Simulation summary

1. B20 CrGe in P213, spins tetrahedral: GGA-PBEsol lattice parameter a 4.691 Å, volumetric mass density 8.021 g/cm^3, average nearest-neighbor distance ⟨dNN⟩ 2.366 Å [measured: CrGe (FeSi type (B20), P213): a = 4.789 Å]
2. Ti3TaAl2C2 in P-3m1: r²SCAN ΔHf -0.78 eV/atom
3. cubic Au3Mo4O12 in Im-3, no. 204, biaxially strained by +2% in the (001) plane: r²SCAN density of states within about 0.4 eV of the Fermi energy 0.289 states/eV per atom, total energy per atom referenced to zero strain 12.54 meV atom⁻¹, avg. in-plane stress (+ = tension) 8.405 GPa
4. Ti2CuAl in Pmmm, +3% biaxial strain in the (001) plane: LDA density of states within about 0.2 eV of the Fermi energy 0.864 states/eV per atom
5. Y3In4Al2 in C2/m: HSE06 calculated band gap 0.00 eV
6. SrPtBr6 in R-3: r²SCAN volume per atom 31.0 Å3/atom
7. tetragonal Ga3Mn5 in I4/mcm, no. 140: PBEsol+DMFT largest long-lived d-shell local moment in the paramagnetic state 3.314 Bohr magnetons, largest unscreened (instantaneous) d-shell local moment 3.513 Bohr magnetons
8. cubic CuUBa2O6 in Fm-3m, no. 225: SOGGA11 density of states within about 0.2 eV of the Fermi energy 0.729 states/eV per atom
9. BaSrMnO4 in I4mm: GGA-PBEsol volume per atom 13.4 Å3/atom
10. orthorhombic VTi3O8 in C222, no. 21, biaxially strained by -2.25% in the (100) plane: GGA-PBEsol net magnetic moment μ 0.08 μB/atom
11. tetragonal Zn2MnMgN in P4/mmm, no. 123: LAK (remark: not the ground state; doubtful) ΔHf 0.14 eV/atom
12. triclinic C9H8BrNS in P-1, no. 2: TASK (remark: doubtful) harmonic average of the effective mass of holes over crystal directions 3.095 m₀
13. tetragonal ZrCu2AgSe4 in I-42m, no. 121: SevenNet-l3i5 (machine-learned potential) C44 15.30 GPa, Poisson's ratio νH in the Hill approximation 0.400, speed of sound (longitudinal, polycrystalline) 3.534 km/s, S-wave velocity of the polycrystalline material 1.444 km/s, Debye temperature derived from elastic moduli 166.9 K
14. hexagonal Mo2WS6 in P-6m2, no. 187: LDA volume per atom 17.4 Å3/atom
15. tetragonal Pt5ScSb in P4/mmm, no. 123, at a pressure of 1.5 GPa: HSE06 calculated band gap 0.00 eV
16. orthorhombic Al2FeSr in Cmcm, no. 63: PBEsol+SOC (remark: not the ground state) net magnetic moment μ 0.41 μB/atom
17. alpha-WLa2O6, biaxially strained by -1.5% in the (001) plane: r²SCAN frequency of the lowest Γ-point optical mode (negative values denote imaginary frequencies) 39.56 cm⁻¹, mean high-frequency relative permittivity 4.337, zero-frequency electronic refractive index (directional average) 2.083
18. rhombohedral GeSb6S10 in R-3m, no. 166, at a pressure of 1.5 GPa: rev-vdW-DF2 calculated lowest direct bandgap 0.147 eV
19. Cu8Ge in I4/mmm: LDA (remark: doubtful: it includes the strain energy of another functional's geometry) ΔHf 0.01 eV/atom
20. tetragonal RhRb2CsO4 in I-4m2, no. 119, under uniaxial strain of -3% in the [001] direction: HSE06 mean strain normal to the load axis 0.517 %
21. AlInSe3 in R3m: PET-OMat-S+D3(BJ) (machine-learned potential) volume per atom 24.5 Å3/atom
22. orthorhombic Hg2SnPb3Te6 in Cmmm, no. 65: MACE-MPA-0 (machine-learned potential) bulk modulus B 36 GPa
23. tetragonal CoRu3W4 in I4/mmm, no. 139: GGA-PBEsol ΔHf 0.06 eV/atom
24. cubic NbKO3: MACE-MPA-0 (machine-learned potential) volume per atom 13.4 Å3/atom [measured: NbKO3 (P4mm): volume = 12.98 Å³/atom (diffraction)]